First-principles data

In4 S2 Se1 Te1 (No. 156) / MACE-MPA-0+D3(BJ) (machine-learned potential) / shear modulus (Hill average) 12.17 GPa / Young's modulus (Hill average) 32.14 GPa / elastic constant C11 60.31 GPa / elastic constant C12 22.02 GPa / elastic constant C13 13.85 GPa / elastic constant C33 50.62 GPa
Ge1 Ni3 Pt1 Si3 (No. 6), +1.5% strain applied along the [100] axis / SevenNet-l3i5 (machine-learned potential) / energy relative to the unstrained cell 0.842 meV/atom / uniaxial stress, positive in tension 1.323 GPa
Ge1 Si3 (No. 156) / LAK / volume 21.2 Å³/atom
La4N2O3 (P-6m2), at 3 GPa / GGA-PBE / lattice constant a 7.258 Å / lattice constant c 3.533 Å / density 6.508 g/cm³ / mean distance to the nearest neighbour 2.431 Å / shortest distance from N to its first shell of neighbours 2.690 Å / longest distance from N to its first shell of neighbours 2.792 Å
C2 Ta1 Zr1 (No. 129) / GGA-PBEsol (remark: doubtful) / density of states within about 0.2 eV of the Fermi level 0.246 states/eV per atom
Ge1 Si5 (No. 119), ε_biax = -2.25% in the (001) plane / DFT-LDA / volume 19.7 Å³/atom
zinc blende ZnS / HSE / computed smallest direct gap 3.472 eV; vs measured: band gap = 3.7 eV (zincblende, 300 K)
HfSiC2 (P63mc), +1.6% biaxial strain in the (0001) plane / GGA-PBE / mean electron effective mass 0.56 m_e
Al1 Ga2 N4 Y1 (No. 119), keeping the YSc₂AlN₄ lattice / r²SCAN / mean distance to the nearest neighbour 2.122 Å / mean distance from the Ga site to its 6 nearest neighbours 2.273 Å
Ag1 Au1 Sn8 (No. 21) / GGA-PBEsol (remark: doubtful: the k-mesh, or the interpolation on it, may be too coarse) / lattice constant a 6.508 Å / lattice constant b 11.68 Å / lattice constant c 6.561 Å
K1 S2 Y1 (No. 166) / GGA-PBEsol / density 3.183 g/cm³ / mean distance to the nearest neighbour 2.842 Å / lattice constant a 3.995 Å / lattice constant c 21.76 Å / mean distance from the K site to its 6 nearest neighbours 3.155 Å; vs measured: a = 4.022, c = 21.856 Å (NaFeO2 type)
N2 Ti1 Zr1 (No. 187) / PET-OMat-S (machine-learned potential) / formation energy -1.66 eV/atom
Hf1 S4 Zr1 (No. 119) / GGA-PBE / volume 24.2 Å³/atom
C1 Ge1 Pb1 Se1 (No. 156) / GGA-PBE (remark: doubtful: it includes the strain energy of another functional's geometry) / formation energy 0.38 eV/atom
Mo2 Nb1 W1 (No. 12), keeping the TaNbMo₂ lattice / GGA-PBEsol / mean distance to the nearest neighbour 2.743 Å / mean distance from the W site to its 8 nearest neighbours 2.768 Å
C1 Hf1 N1 Ti1 (No. 160) / DFT-LDA (remark: doubtful: it includes the strain energy of another functional's geometry) / formation energy -1.59 eV/atom
willemite-II Si₃N₄ / GGA-PBEsol (remark: without LO-TO splitting) / highest zone-center phonon frequency 921 cm-1; vs measured: Si3N4 (beta, P63/m): highest zone-centre phonon = 1045 cm⁻¹ (ceramic, 300 K, micro-Raman)
Co2 Fe3 Ni7 (No. 115), (001) plane strained biaxially by +2.4%, remaining dimensions unchanged / GGA-PBEsol / density of states within about 0.4 eV of the Fermi level 0.831 states/eV per atom / spin polarisation near the Fermi level -54.77 % / largest spin moment on one atom 2.818 μB / energy relative to the unstrained cell 16.72 meV/atom / mean in-plane stress, positive in tension 10.29 GPa
In1 N4 Sc1 Y2 (No. 160), at 16 GPa / GGA-PBEsol / lattice constant a 3.271 Å / lattice constant c 31.39 Å / density 6.741 g/cm³ / mean distance to the nearest neighbour 2.277 Å / shortest distance from Y to its first shell of neighbours 2.313 Å / longest distance from Y to its first shell of neighbours 2.354 Å
Se1 Sn1 Te1 Zn1 (No. 187) / DFT-LDA (remark: doubtful: it relaxed to a cell whose proportions differ from the given one's by over 8%) / volume 30.3 Å³/atom
B1 Rb1 Se3 (No. 14), (100) plane strained biaxially by +1.6%, remaining dimensions unchanged / GGA-PBEsol / hole mass (harmonic mean over directions) 1.157 m_e / energy relative to the unstrained cell 1.254 meV/atom / mean in-plane stress, positive in tension 0.729 GPa
Fe1 Mn1 Pt1 (No. 42) / GGA-PBEsol (remark: doubtful: it includes the strain energy of another functional's geometry) / formation energy -0.07 eV/atom
Ge1 Mg2 N4 Si1 (No. 4) / PBE+D3 / computed smallest direct gap 3.682 eV
W2Ta (Fmmm), on the lattice of W2Mo / rev-vdW-DF2 / computed band gap 0.00 eV
MnBr2, sheet, on the lattice of MnCl2 / GGA-PBE (remark: without LO-TO splitting) / highest zone-center phonon frequency 244 cm-1
brunogeierite (Fe₂GeO₄) / r²SCAN / volume 10.5 Å³/atom; vs measured: volume = 10.63 Å³/atom (diffraction)
C5 Ge3 (No. 215) / SevenNet-0 (machine-learned potential) / Vickers hardness (empirical estimate) 18.71 GPa / longitudinal speed of sound in a polycrystal 8.706 km/s / transverse speed of sound in a polycrystal 4.689 km/s / elastic Debye temperature 717.7 K
Mn1 O4 Si1 (No. 65), ε_biax = +0.5% in the (001) plane / GGA-PBE / largest spin moment on one atom 2.560 μB / energy relative to the unstrained cell 0.461 meV/atom / mean in-plane stress, positive in tension 2.137 GPa
Ca2 Ge1 O4 (No. 14) / MACE-MPA-0 (machine-learned potential) / shear modulus (Hill average) 34.40 GPa / Young's modulus (Hill average) 88.79 GPa / Poisson's ratio (Hill average) 0.290 / longitudinal speed of sound in a polycrystal 5.815 km/s / transverse speed of sound in a polycrystal 3.160 km/s / elastic Debye temperature 426.3 K
As1 Ni2 Sb1 Zn2 (No. 99), uniaxially strained by -1.5% along [001], zero transverse strain / optB88-vdW / computed band gap 0.00 eV
buetschliite (K₂CaC₂O₆), ε_biax = -2% in the (101̄0) plane / DFT-LDA / volume 12.6 Å³/atom; vs measured: unstrained K2CaC2O6 (R-3m): volume = 13.80 Å³/atom (diffraction)
Cu1 O6 V2 (No. 2), ε_biax = -1.5% in the (010) plane / GGA-PBEsol (remark: doubtful) / strain normal to the (010) plane -3.679 %